rev-vdW-DF2 predicts that hexagonal TaMoS₄ [P6̄m2, no. 187] has a V/N of 18.6 A^3/atom. MACE-MPA-0+D3(BJ) (machine-learned potential) predicts that orthorhombic AlGa₂As₃ [Cmc2₁, no. 36] (under uniaxial strain of -1% in the [100] direction) has a V/N of 22.8 A^3/atom. GGA-PBEsol predicts that orthorhombic Pd₄Y₃As₄ [Immm, no. 71] has a V/N of 18.9 A^3/atom. r²SCAN predicts that rutile SnO₂ (under biaxial strain of -2.25% in the (100) plane) has a V/N of 11.9 A^3/atom. In the lab, unstrained SnO2 (P42/mnm) shows a volume of 11.92 Å³/atom (diffraction). GFN1-xTB (tight binding) predicts that trigonal AlIn₅P₅Sb [P3m1, no. 156] has a V/N of 26.5 A^3/atom. EAM (force field) gives trigonal Cu₂MoTi₃ [P3̄m1, no. 164] a V/N of 15.7 A^3/atom. GGA-PBEsol gives monoclinic ordered Al₀.₅In₀.₅B₄P₃Sb₂ [Pm, no. 6] (under uniaxial strain of +1% in the [010] direction) a V/N of 16.2 A^3/atom. GFN1-xTB (tight binding) predicts that triclinic ordered Sn₀.₁₂₅Ge₀.₁₂₅Si₀.₇₅ [P1, no. 1] has a V/N of 23.3 A^3/atom. HSE06 predicts that orthorhombic Al₂Co₃B₂ [Cmmm, no. 65] has a V/N of 9.5 A^3/atom. GGA-PBEsol gives monoclinic Ni₄Ru₂WNbSi₁₀ [C2, no. 5] a V/N of 14.2 A^3/atom. r²SCAN gives tetragonal TaTiSi [I4/mmm, no. 139] a V/N of 16.6 A^3/atom. mBEEF predicts that hexagonal Co₂Cu₃Mo [P6̄m2, no. 187] has a V/N of 12.2 A^3/atom. AM05 predicts that tetragonal PtCo₂V₃ [P4/mmm, no. 123] has a V/N of 12.1 A^3/atom. r2SCAN+D3(BJ) predicts that monoclinic C₁₄H₁₈Ag₂Cl₄N₂ [C2/m, no. 12] (under biaxial strain of +3% in the (001) plane) has a V/N of 11.6 A^3/atom. rev-vdW-DF2 predicts that monoclinic In₆S₂Se₂Te₅ [C2/m, no. 12] has a V/N of 28.2 A^3/atom. rev-vdW-DF2 gives monoclinic Se₂S [P2₁, no. 4] (under biaxial strain of -1.2% in the (001) plane) (remark: doubtful: it relaxed to a cell whose proportions differ from the given one's by over 8%) a V/N of 25.1 A^3/atom.